| compound | symmetry | case | experiment | theory | remark | computed energy gap [eV] |
|---|---|---|---|---|---|---|
| ordered BaZr<sub>0.5</sub>Ti<sub>0.5</sub>O<sub>3</sub> | Fm-3m, No. 225 | - | BaZr0.5Ti0.5O3 (alloy, Pm-3m): band gap = 3.3 eV (diffuse reflectance) | HSE06 hybrid DFT | - | 3.87 |
| BaPt<sub>2</sub>Zn<sub>2</sub> | I4/mmm, No. 139 | under an applied pressure of 3 GPa | - | HISS | - | 0.00 |
| ordered BaRhSi<sub>1.5</sub>Ge<sub>1.5</sub> | C2, No. 5 | - | - | PBEsol+SOC | - | 0.00 |
| MgWO<sub>4</sub> | P2<sub>1</sub>/c, No. 14 | - | MgWO4 (wolframite, P2/c): band gap = 4.06 eV (direct, optical absorption) | r²SCANh+SOC | - | 6.61 |
| ordered Ge<sub>0.125</sub>Si<sub>0.875</sub> | P-43m, No. 215 | uniaxial strain ∥ [111]: +1.2% | - | HSE06 hybrid DFT | - | 0.95 |
| ordered MgSiP<sub>0.5</sub>Sb<sub>0.5</sub>As | C2, No. 5 | biaxially strained by -1.5% in the (001) plane | - | DD-RSH-CAM | - | 1.54 |
| Cd<sub>2</sub>TaAlB<sub>8</sub> | P6/mmm, No. 191 | fixed Mg<sub>2</sub>TaAlB<sub>8</sub> cell | - | HSE06 hybrid DFT | - | 0.00 |
| Cd3Mg2STe4 | R3m | - | - | DFT (PBEsol) | - | 0.44 |
| fluorite-type PtAl<sub>2</sub> | - | -3.6% strain along [001], no Poisson relaxation | unstrained PtAl2 (Fm-3m): band gap = 0 eV (a metal, no gap) | HSE12s | - | 0.00 |
| AuNi7 | Fm-3m | - | - | DFT (PBEsol) | - | 0.00 |
| SrRu<sub>2</sub>GeAs | I4mm, No. 107 | biaxially strained by +1% in the (001) plane | - | HISS | - | 0.00 |
| Ba<sub>4</sub>Zr<sub>3</sub>PbO<sub>12</sub> | Im-3m, No. 229 | uniaxial strain ∥ [111]: -0.8% | - | AM05 | - | 2.47 |
| Zr<sub>2</sub>Mo<sub>3</sub>Al | R-3m, No. 166 | fixed Zr<sub>2</sub>V<sub>3</sub>Al cell | - | r²SCAN+SOC | - | 0.00 |
| CaSc<sub>2</sub>TiO<sub>6</sub> | R3, No. 146 | - | - | vdW-DF-cx | - | 3.50 |
| ordered AuAlSe<sub>0.5</sub>S<sub>1.5</sub> | Cm, No. 8 | fixed Au<sub>2</sub>Ga<sub>2</sub>SeS<sub>3</sub> cell | - | DFT (PBEsol) | - | 2.01 |
| LuAgO<sub>2</sub> | P6<sub>3</sub>/mmc, No. 194 | - | - | WC | - | 2.09 |
| Zr<sub>3</sub>MnO | Pm-3m, No. 221 | - | - | rSCAN | - | 0.00 |
| Sn<sub>3</sub>Se<sub>4</sub>Te<sub>2</sub> | C2/m, No. 12 | - | - | HSE06+D3(BJ) | - | 0.00 |
| Ca2Sb | P4/nmm | - | - | r²SCAN+SOC | - | 0.00 |
| Nb<sub>5</sub>Al<sub>3</sub> | Cmmm, No. 65 | - | - | HSE06 hybrid DFT | - | 0.00 |
| TiIr | Cmmm, No. 65 | biaxially strained by +1.5% in the (001) plane | unstrained TiIr (phase not stated): band gap = 0 eV (a metal, no gap) | optB86b-vdW | - | 0.00 |
| LaCu<sub>4</sub>In | F-43m, No. 216 | - | - | Hartree-Fock | - | 3.76 |
| YHfZr<sub>2</sub>N | P4/mmm, No. 123 | - | - | HSE06 hybrid DFT | - | 0.00 |
| In<sub>3</sub>As<sub>2</sub>N | I-4m2, No. 119 | - | - | PBEsol0 | doubtful: the run may have ended in a false, metastable or unconverged electronic or spin state | 0.50 |
| NbMoRuPt | Pmmm | - | - | OFR2 | - | 0.00 |
| Al3PSb2 | I-4m2 | +1% biaxial strain in the (110) plane | - | r²SCANh | - | 1.57 |
| Ba<sub>2</sub>La<sub>4</sub>SO<sub>7</sub> | R3m, No. 160 | biaxially strained by +4.5% in the (0001) plane, cell otherwise fixed | - | DD-RSH-CAM | - | 5.48 |
| CsO4Br | F-43m | - | - | DFT-LDA | - | 2.58 |
| AgIn3Sb2Te2 | P-4m2 | +1% biaxial strain in the (001) plane | - | HISS+SOC | - | 0.50 |
| GaAl2N3 | P3m1 | -1% uniaxial strain along [0001] | GaAl2N3 (alloy, P63mc): band gap = 4.87 eV (film, optical transmittance and reflectance) | r²SCAN0 | - | 5.41 |
| ZrAu | Cmcm, No. 63 | - | - | HSE06 hybrid DFT | - | 0.00 |
| NaPSe3 | C2/m | - | - | HISS+SOC | - | 2.51 |